Computed values

When B1 zinc sulphide is calculated with r2SCAN, the V/N is 16 Å3/atom. Experiment gives ZnS (8-layer polytype, P63mc) a volume of 19.71 Å³/atom (diffraction). We ran r2SCAN-L on AuSn [P6/mmm] (4:4 superlattice) and found that its V/N is 24 Å3/atom. When AuSn (P63/mmc) is measured, the volume is 22.35 Å³/atom (diffraction). We ran r2SCAN on Pb₂GaTlKCs [Pm] (2:2 superlattice) and found that its V/N is 38 Å3/atom. When BiMg₂Ba₂SbH₂ [P4mm] (1:1 superlattice) is calculated with r2SCAN, the V/N is 26 Å3/atom. We ran r2SCAN on In₂ZnGeAs₄ [I4̄2m] and found that its V/N is 25 Å3/atom. We ran PET-OMat-S (machine-learned potential) on Al₂CuCo₂Ti [Amm2] and found that its V/N is 13 Å3/atom. When NiRh₂ScC [P4/mmm] is calculated with SevenNet-0 (machine-learned potential), the V/N is 13 Å3/atom. When FeCo3Al2 [P4/mmm] is calculated with PBEsol, the V/N is 11 Å3/atom. We ran PBEsol on Pt₂NdSi₂ [I4/mmm] and found that its V/N is 17 Å3/atom. We ran PBEsol on Al₂Ga₂P₃Sb [P3m1] and found that its V/N is 22 Å3/atom. We ran MACE-MPA-0 (machine-learned potential) on BaLa2Co [R3m] and found that its V/N is 37 Å3/atom. When AlAuNiZr [P3̄m1] is calculated with r2SCAN, the V/N is 16 Å3/atom.